Na3Li3In2F12 garnet: theory against experiment

Volume. Calculations give 12.5 Å³/atom with r²SCAN. Measurements give 12.78 Å³/atom (diffraction).